First-principles data

Calculations on BaPbSn2O6 (space group No. 107) (at the lattice parameters of BaPbTi2O6) with DFT-PBEsol (remark: without LO-TO splitting) yield a highest phonon wavenumber at q = 0 (without LO–TO splitting) of 903 cm⁻¹. Calculations on GaBNSb (space group No. 25) with vdW-DF-C09 yield a formation energy from the elements of 0.09 eV atom⁻¹. With PET-OMAD-S (machine-learned potential), we obtain for SnSi2 (space group No. 164) a mean atomic volume of 24.1 Å^3/atom. With GFN1-xTB (tight binding), we obtain for AlGa5P6 (space group Cm) (+1% biaxial strain in the (100) plane) a ΔE vs. the undeformed cell of 2.048 meV per atom and an average in-plane stress (tensile positive) of 1.452 GPa. With DFT-r2SCAN, we obtain for GaAlAs2 (space group No. 8) ((001)-plane biaxial strain: +1%) a conduction-band effective mass of 0.12 mₑ. With r2SCANh, we obtain for Ge2SeSO6 (space group No. 6) a theoretical Eg^dir of 3.928 eV. Calculations on RhPtAl2 (space group No. 123) ((001)-plane biaxial strain: -1.5%) with DFT-PBEsol yield a theoretical band gap Eg of 0.00 eV. Calculations on NiAgIn4 (space group I422) (+1% biaxial strain in the (001) plane) with DFT-r2SCAN yield a mean atomic volume of 20.5 Å^3/atom. With DFT-PBE, we obtain for BaSc4Si3 (space group No. 123) a mean atomic volume of 23.8 Å^3/atom. With GFN1-xTB (tight binding), we obtain for Zr3S4 (space group No. 65) ((100)-plane biaxial strain: +3%) a N(E) within ~0.2 eV of EF of 3.652 states/eV per atom and an average in-plane stress (tensile positive) of 2.295 GPa. Calculations on W3TlO9 (space group P6mm) (-3.6% biaxial strain in the (10-10) plane) with PET-OMat-S (machine-learned potential) yield a ΔE vs. the undeformed cell of 54.78 meV per atom and an average in-plane stress (tensile positive) of -17.75 GPa. With PET-OMAD-S (machine-learned potential), we obtain for SrHCl (space group P63/mmc) a lowest ω_opt(Γ) (< 0 if imaginary) of 84.52 cm⁻¹. With DFT-PBE, we obtain for CdSiN2 (space group No. 156) a bulk elastic modulus of 134 GPa. Calculations on Ga2AlSb3 (space group No. 156) with DFT-r2SCAN yield a mean atomic volume of 29.0 Å^3/atom. Calculations on In6PAs4Sb (space group No. 146) with MACE-MPA-0 (machine-learned potential) yield a GH of 21.49 GPa, an E_Hill of 56.54 GPa, an elastic stiffness constant C11 of 79.74 GPa, an elastic stiffness constant C12 of 42.74 GPa, an elastic stiffness constant C13 of 28.44 GPa and an elastic stiffness constant C33 of 100.7 GPa. Calculations on a nanosheet of SnGeTe4 with DFT (LDA) yield a N(E) within ~0.2 eV of EF of 0.639 states/eV per atom. With DFT-PBEsol, we obtain for antiperovskite Cr3GaN a N(E) within ~0.2 eV of EF of 1.000 states/eV per atom. When InSe (phase not stated) is measured, the band gap is 1.3 eV (298 K, direct, bulk). Calculations on monoclinic indium monoselenide with DFT (LDA) yield a theoretical band gap Eg of 0.85 eV. With DFT-r2SCAN, we obtain for CoGaO3 (space group No. 63) a theoretical lowest unoccupied minus highest occupied band energy on the Brillouin-zone sampling grid (can exceed the band gap, 0 if smaller than 0.1 eV) of 0.72 eV. With r2SCAN+D3(BJ), we obtain for GaAlNP (space group No. 25) ((001)-plane biaxial strain: -1%) a mean atomic volume of 14.8 Å^3/atom. With DFT-PBE, we obtain for InAlSe3 (space group No. 161) a unit-cell parameter a of 6.730 Å, a unit-cell edge length c of 18.02 Å, a mass per unit volume of 5.340 g/cm3 and a mean NN distance of 2.590 Å. Measurements on MoSSe (P3m1) find an optical gap of 1.78 eV (film, 1 layer, 0 K, photoluminescence of the neutral exciton). Calculations on MoSSe (space group P3m1) with HSE06@PBE yield a theoretical band gap Eg of 0.91 eV. With PBE+D3(BJ), we obtain for Ga2SeS (space group No. 164) a mass per unit volume of 4.517 g/cm3, a mean NN distance of 2.408 Å, a unit-cell parameter a of 3.682 Å, a unit-cell edge length c of 15.69 Å and a mean bond length between the Ga site and its 4 nearest neighbours of 2.418 Å. With MACE-MPA-0 (machine-learned potential), we obtain for ScGaO3 (space group No. 12) a mean atomic volume of 12.1 Å^3/atom. With WC, we obtain for calcite CaCO3 (space group R-3c) (+2.25% shear strain between [1-100] and [0001]) a ΔE vs. the undeformed cell of 0.646 meV per atom and a shear stress σs of 0.744 GPa. With PBE+D3(BJ), we obtain for W4Se3Te5 (space group No. 6) ((001)-plane biaxial strain: +0.5%) a theoretical band gap Eg of 0.00 eV. With DFT-r2SCAN, we obtain for SnSiO4 (space group C2) a theoretical Eg^dir of 3.489 eV. Calculations on Si5GeN8 (space group No. 6) ((100)-plane biaxial strain: -1.6%) with GFN1-xTB (tight binding) yield a harmonic average of the effective mass of holes over crystal directions of 1.832 mₑ, a ΔE vs. the undeformed cell of 6.193 meV per atom and an average in-plane stress (tensile positive) of -5.451 GPa. With LAK, we obtain for zinc-blende hafnium monocarbide a mean atomic volume of 16.2 Å^3/atom. With DFT-PBE, we obtain for NaLaRuTaO6 (space group No. 216) (remark: doubtful) a N(E) within ~0.2 eV of EF of 0.329 states/eV per atom, a DOS spin polarization near EF of -59.87 % and a highest spin magnetic moment among all atomic sites of 0.683 Bohr magnetons. Calculations on Li3TaSe2Te2 (space group No. 35) with MS2 yield a theoretical Eg^dir of 2.502 eV. Experimentally, FeNi (P4/mmm) has a volume of 11.49 Å³/atom (diffraction). Calculations on FeNi (space group No. 221) with DFT-PBEsol yield a mean atomic volume of 11.0 Å^3/atom.